Computed values

1. CaMn$_3$GeO$_8$ (Cm, monoclinic): r²SCAN formation energy from the elements -2.22 eV atom⁻¹
2. Cr2NH (P63/mmc): r²SCAN net magnetic moment μ 0.00 μB/atom
3. SnICl (Pnma, orthorhombic): r2SCAN+rVV10 theoretical density 4.93 g/cm^3, energy relative to the most stable decomposition products -18 meV atom⁻¹, energy of cohesion 2.97 eV atom⁻¹
4. NbB6 (Pm-3m), no spin: GGA-PBE average volume per atom 9.4 Å3/atom
5. CsAgSiCl$_6$ (P$\bar{1}$, triclinic): r²SCAN net magnetic moment μ 0.00 μB/atom
6. LiErS$_2$ (R$\bar{3}$m, rhombohedral): HSE (remark: 4f levels left out) computed lowest direct bandgap 3.96 eV
7. Zr2OsPt (Amm2): r²SCAN net magnetic moment μ 0.00 μB/atom
8. B2 LaHg: GGA-PBEsol average volume per atom 28.3 Å3/atom; vs lab value: volume = 28.25 Å³/atom (diffraction)